DFT results

Calculations on substitutional rhenium on the copper site (ReCu) in orthorhombic Cu2 Ge1 S2 Te1 in Imm2, No. 44 with the study of a defect (r2SCAN, against HSE06's band edges) yield a defect's formation energy in mid-gap, under the growth that favours it of 2.85 eV. With r2SCAN, we obtain for the sulfur interstitial (S(i)) in cubic N4 Sc1 Zr3 in Pm-3m, No. 221 (remark: with one N atom pushed out of its site, with the framework broken) a binding energy of one added S atom of -5.14 eV. Calculations on hexagonal B4 Sc1 V1 in P6/mmm, No. 191 with PBEsol yield a density of 4.47 g/cm³, an energy above competing phases of -36 meV/atom and a states at Fermi level of 0.21 per eV per atom. With r2SCAN, we obtain for orthorhombic Al1 Au5 Cu2 in Pbam, No. 55 a volume of 15.7 Å³ per atom. With r2SCAN, we obtain for a CuAl2-type Ta2Ni(100) slab (ISPIN = 1) a surface energy of 3.03 J/m². Calculations on hexagonal Ge2 Mn1 Pd3 in P-62m, No. 189 with r2SCAN yield a net moment of 0.00 μB per atom. With the study of doping limits (r2SCAN+rVV10, against HSE06's band edges), we obtain for cubic Mg1 S4 Zn3 in P-43m, No. 215 a n-type doping limit below the conduction-band bottom of 0.20 eV, a p-type doping limit above the valence-band top of -0.09 eV and a lower doping limit of -0.09 eV. Calculations on substitutional germanium on the selenium site (GeSe) in tetragonal Be1 Mg1 Se2 in I-42d, No. 122 with the study of a defect (r2SCAN, against HSE06's band edges) yield a defect's formation energy in mid-gap, under the growth that favours it of 2.74 eV. With r2SCAN, we obtain for a cubic Ge1 Si1 V6(111) slab in Pm-3, No. 200 a surface energy of 2.48 J/m². With derived from HSE06, and from the study of doping limits (r2SCAN, against HSE06's band edges), we obtain for SrY2O4 in Pnma a span between the two doping limits of 4.19 eV. With r2SCAN, we obtain for orthorhombic Al2 Ca1 Zn10 in Fmmm, No. 69 a net moment of 0.00 μB per atom. Calculations on cubic N4 Ti1 Zr3 in Pm-3m, No. 221 with r2SCAN (remark: the magnetic order is undecided) yield a largest atomic moment of 0.28 μB, a magnetisation of 0.00 T, a size of the spin polarisation at Fermi level of 0.00 % and a lead of parallel spins over the best other order of -3 meV per magnetic atom. Calculations on a tetragonal V4 W3(110) slab in I4/mmm, No. 139 with the study of adsorption in HSE06 (starting from r2SCAN's structures) yield an adsorption energy of O by HSE06 of -2.455 eV. In the lab, C2 F1 K1 O6 Pb2 (P63/mmc) shows a band gap of 3.9 eV (UV-vis absorption edge). Calculations on hexagonal C2 F1 K1 O6 Pb2 in P63/mmc, No. 194 with HSE06 yield a calculated least direct gap of 4.91 eV. With r2SCAN, we obtain for monoclinic La16 O72 Si23 Sn1 in Cm, No. 8 a volume of 14.6 Å³ per atom. With r2SCANh, we obtain for monoclinic Cu16 Mg1 S32 Si8 Zn7 in Cm, No. 8 a volume of 18.1 Å³ per atom. With HSE06, we obtain for HgCd2S3 in Cc a calculated band gap of 1.48 eV. Calculations on Bi15ScZr8O40 in P1 with r2SCAN, without spin-orbit coupling, over all directions yield a mean electron mass of 0.57 electron masses. Calculations on Ti5O8 in P1 with r2SCAN yield a bulk modulus of 213 GPa. Calculations on rhombohedral Al1 Mg8 O32 Sc15 in R-3m, No. 166 with r2SCAN0 yield an energy of formation of -3.61 eV per atom. Calculations on orthorhombic Ge1 O8 Ti3 in C222, No. 21 with HSE06 yield a calculated least direct gap of 3.97 eV and a calculated band gap with spin-orbit coupling of 3.96 eV. With r2SCAN, we obtain for tetragonal Bi1 Ni2 Y5 in I4/mcm, No. 140 an energy of the cheapest swap of two unlike atoms of 1.18 eV. Calculations on monoclinic Mg13 Sr2 Zn4 in C2/m, No. 12 with r2SCAN+rVV10 yield an energy of formation of -0.09 eV per atom. In experiments on YOF (R-3m), the band gap is 7.2 eV (powder). Calculations on trigonal yttrium oxyfluoride with DD-RSH-CAM with spin-orbit coupling yield a calculated band gap of 8.53 eV.